DFT results

1. La3SnO3 (P-1), S substituting for O (site 3 of 3), 1 in 12: BEEF-vdW (remark: doubtful) density of states within about 0.4 eV of the Fermi level 0.240 states/eV per atom
2. PbSnSe₂ (112̄0) (R3̄m, no. 166), film 4.3 angstroms in thickness: DFT-LDA (remark: doubtful: it includes the strain energy of another functional's geometry) surface energy 0.34 J/m²
3. Fe₂Co₅NiPd₄ (Cm, no. 8): r2SCAN meta-GGA density of states within about 0.4 eV of the Fermi level 0.728 states/eV per atom, spin polarisation near the Fermi level -67.40 %, largest spin moment on one atom 3.219 μB
4. Ho2CF2 (P-3m1): HSE12 magnetic moment 1.60 μB per atom
5. Sr₂O₅I (C2, no. 5): SevenNet-0 (machine-learned potential) volume 18.8 Å³ per atom
6. Ta₂Nb₂Cr₃ (P3m1, no. 156): HSE06 hybrid DFT calculated band gap 0.00 eV
7. calcite-type FeBO₃, Co_Fe defect, substituted fraction x = 1/8: HSE06 hybrid DFT (remark: doubtful: the run may have ended in a false, metastable or unconverged electronic or spin state) calculated widest gap near the Fermi level 3.093 eV, calculated gap between filled and empty levels 3.093 eV, net spin moment of the cell 5 μB
8. PbMn₂I₆ (C2/m, no. 12): HSE12s largest spin moment on one atom 4.767 μB
9. Ag₃CuAl₂ (P3m1, no. 156), Si_Al defect (site 2 of 2), substituted fraction x = 1/8: OFR2 density of states within about 0.4 eV of the Fermi level 0.319 states/eV per atom
10. CaY₂Au₂CuIn₃ (110) (Amm2, no. 38), film 7.1 angstroms in thickness: r2SCAN+SOC work function 3.29 eV
11. P (Amm2, no. 38): HSE06+D3(BJ) calculated widest gap near the Fermi level 0.955 eV, calculated gap between filled and empty levels 0.955 eV; vs experimental value: P (black phosphorus (orthorhombic), Cmce): band gap 0.33 eV (4.4 K, scanning tunneling spectroscopy)
12. Ru₃Ir (P6̄m2, no. 187), Au_Ru defect (next to 3 Ir and 9 Ru), substituted fraction x = 1/27: r2SCAN meta-GGA density of states within about 0.4 eV of the Fermi level 0.837 states/eV per atom
13. EuH₂ (001) (Pnma, no. 62), film 10.4 angstroms in thickness: r2SCAN meta-GGA (remark: doubtful: it includes the strain energy of another functional's geometry) surface energy 0.82 J/m²
14. CsRbBi₂H₂ (P1, no. 1): DFT (PBEsol) density 5.275 g/cm³, mean distance to the nearest neighbour 2.237 Å, mean distance from Cs to its 3 nearest neighbours 3.171 Å, mean distance from Rb to its 3 nearest neighbours 3.114 Å
15. MnCoB₂ (Pmc2₁, no. 26): DFT (PBEsol) density of states within about 0.2 eV of the Fermi level 0.631 states/eV per atom, spin polarisation near the Fermi level -40.10 %, largest spin moment on one atom 1.559 μB
16. SrAuSi (P3m1, no. 156): r2SCAN+D4+SOC density of states within about 0.4 eV of the Fermi level 0.468 states/eV per atom
17. RbLiHgF6 (P312), neutral Li interstitial, 27-atom cell: MS-B86bl density of states within about 0.4 eV of the Fermi level 0.453 states/eV per atom
18. PdZrMoSe6 (Cm): r2SCAN+rVV10 density of states within about 0.4 eV of the Fermi level 0.259 states/eV per atom
19. Fe₂IrRh₃Pt₃ (Cm, no. 8): DFT-LDA (remark: not the ground state) calculated band gap 0.00 eV
20. double perovskite Sr₂AlTaO₆ (Fm3̄m, no. 225), Ca_Sr defect, substituted fraction x = 1/8: evGW@r2SCAN calculated widest gap near the Fermi level 6.100 eV, calculated gap between filled and empty levels 6.100 eV
21. Co₂Pd₅AuNi₆ (C2, no. 5): DFT (PBEsol) mean distance from Pd to its 12 nearest neighbours 2.649 Å, mean distance from Au to its 12 nearest neighbours 2.702 Å
22. PbCd₃Se₂S₂ (Pmm2, no. 25): DFT (PBEsol) (remark: doubtful) hole mass (harmonic mean over directions) 1.312 m_e
23. Ba₂Sr₂P₂O (100) (I4/mmm, no. 139), film 12.1 angstroms in thickness: SG4 work function 2.16 eV
24. Mg2MnCl6 (C2/m), sheet, 2 layers: PBEsol+DMFT largest lasting moment of a d shell in the paramagnet 4.868 μB, largest instantaneous moment of a d shell 4.880 μB
25. Ba2CuO3 (Immm), N substituting for O (next to 1 Cu), 16.7% N: optB88-vdW+U density of states within about 0.4 eV of the Fermi level 0.294 states/eV per atom
26. Mg4La2PtAg (Amm2): HSEsol density of states within about 0.2 eV of the Fermi level 0.435 states/eV per atom
27. WSTe, sheet: EV93 (remark: doubtful) electron affinity 4.00 eV
28. RhTe₆Br₃ (R3̄c, no. 167), Se_Br defect, substituted fraction x = 1/12: HSE06+D3(BJ) (remark: doubtful: it includes the strain energy of another functional's geometry) substitution energy 1.69 eV
29. AgCu₂ (P3̄m1, no. 164), Cd_Ag defect, substituted fraction x = 1/9: PET-MAD-S 1.6 (machine-learned potential) substitution energy -0.02 eV
30. ZrTi₂Ni₉ (0001) (R3̄m, no. 166), film 12.5 angstroms in thickness: HSE12s work function 4.75 eV
31. Hf₂ZrTiPt₄S₁₆ (C2/m, no. 12): PET-OMat-S+D3(BJ) (machine-learned potential) (remark: doubtful: the cell and its end members may not have kept one structure) energy of mixing from HfZrPt2S8 and HfTiPt2S8 in the P2/m structure -0.388 meV/atom
32. Sr₂SiS₄ (P2₁/m, no. 11), Te_S defect (site 2 of 3), substituted fraction x = 1/16: r2SCAN+D3(BJ) substitution energy 1.44 eV